Q: What does optB88-vdW give for Sr2CdAsSb (Cmc21) (biaxial ε_∥ = +1%, (010) plane)?
A: The computed band gap is 0.32 eV.

Q: What does DFT (LDA) give for GeSe2O6 (P21/c) (biaxial ε_∥ = -1%, (100) plane)?
A: The computed smallest direct gap is 4.082 eV.
In the lab, unstrained GeSe2O6 (P21/c) shows a band gap of 5.27 eV (powder, optical diffuse reflectance).

Task: estimate the DFT (r2SCAN) result for Pt2Au3 (R-3m) (biaxial ε_∥ = -2%, (0001) plane).
Answer: volume 16.2 Å³/atom

Q: What does r²SCAN+rVV10 give for MgMn2O3 (Immm) (at the lattice parameters of MgCu2O3)?
A: The density of states within about 0.4 eV of the Fermi level is 0.101 states/eV per atom, the spin polarisation near the Fermi level is 35.85 % and the largest spin moment on one atom is 4.205 μB.

Q: What does r²SCAN+D3(BJ) give for TiSnTe4 (P3m1) (at the lattice parameters of ZrSnTe4) (remark: without LO-TO splitting)?
A: The highest zone-center phonon is 217 cm-1.

Q: What does hybrid DFT (HSE06) give for SnSi5 (Imm2)?
A: The computed smallest direct gap is 1.157 eV.

Task: estimate the r²SCAN+D3(BJ) result for Hg3Zn3Se4Te2 (Cm) (pressure: 1.5 GPa).
Answer: volume 26.8 Å³/atom

Task: estimate the DFT (r2SCAN) result for WTi3 (Cmmm).
Answer: volume 16.7 Å³/atom